First-principles data

compound & symmetry & case & theory & remark & result & expt. \\
\hline
Pt$_{4}$NiAl$_{3}$ & P3m1 & - & MACE-MPA-0 (machine-learned potential) & without LO-TO splitting & ω$_{max}$(Γ) 370 cm⁻¹ & - \\
rock salt lithium chloride & - & +2% uniaxial strain along [111], other dimensions held & PBE & - & lowest zone-center optical phonon frequency (negative if imaginary) 161.8 cm⁻¹ & - \\
CuCo2GaO4 & C2/m & +2.4% biaxial strain in the (100) plane & PET-MAD-S 1.6 (machine-learned potential) & - & V/N 10 A^3/atom & - \\
ordered In$_{0.5}$Ga$_{0.25}$Al$_{0.25}$Sb & Pmm2 & +2% uniaxial strain along [010] & LDA & - & V/N 31 A^3/atom & - \\
ScYAg$_{6}$ & R-3m & - & SevenNet-l3i5 (machine-learned potential) & - & formation enthalpy -0.2 eV atom⁻¹ & - \\
Zn5HgSe6 & P3m1 & - & LDA & - & formation enthalpy -0.6 eV atom⁻¹ & - \\
HfZr$_{2}$O$_{6}$ & C2 & - & PBEsol & - & formation enthalpy -3.2 eV atom⁻¹ & - \\
strontium aluminum niobate (Sr$_{2}$AlNbO$_{6}$) & P4/mmm & - & PBEsol & doubtful & CBM effective mass 0.40 m_e & - \\
ZnO & P42/mnm & - & r2SCAN & - & C33 240.9 GPa; C44 33.15 GPa; Poisson's ratio (Voigt–Reuss–Hill average) 0.385; longitudinal wave velocity of the polycrystalline aggregate 5.791 km s⁻¹; transverse sound velocity v$_{t}$ of the polycrystalline aggregate 2.505 km s⁻¹; Debye temperature from elastic constants 364.6 K & ZnO (P63mc): Poisson's ratio 0.34, longitudinal speed of sound 6350 m/s; ZnO (wurtzite, P63mc): Debye temperature 416 K (extrapolated to 0 K); ZnO (zincite, P63mc): transverse speed of sound 2.95 km/s \\
orthorhombic zirconium ruthenium phosphide & - & +0.5% uniaxial strain along [001] & r2SCAN & - & unit-cell parameter a 6.444 Å; unit-cell parameter b 3.872 Å; c-axis lattice parameter 7.352 Å; density 8.083 g/cm3; mean NN distance 2.516 Å; shortest bond length from P to its first coordination sphere 2.399 Å & ZrRuP (Pnma): a = 6.417, b = 3.862, c = 7.322 Å (on the paper's own axes) \\
IrCo$_{2}$Si$_{6}$ & Immm & - & PET-OMat-S (machine-learned potential) & - & V/N 14 A^3/atom & - \\
Ge2SiN4 & Pm & - & LAK & - & calculated direct band gap 3.819 eV & - \\
Cs4GaVAs4 & I222 & -2.4% biaxial strain in the (010) plane & PET-OMat-S (machine-learned potential) & - & energy relative to the unstrained structure 4.508 meV per atom; mean in-plane normal stress in the tension-positive convention -0.824 GPa & - \\
SnGe3 & P-3m1 & - & PBE & without LO-TO splitting & ω$_{max}$(Γ) 261 cm⁻¹ & - \\
MgZnNF & P-6m2 & -1% biaxial strain in the (0001) plane & PBEsol & - & energy relative to the unstrained structure 2.298 meV per atom; mean in-plane normal stress in the tension-positive convention -2.894 GPa & - \\
Pb$_{5}$C$_{3}$Ge$_{2}$ & R3m & - & PBE & - & V/N 22 A^3/atom & - \\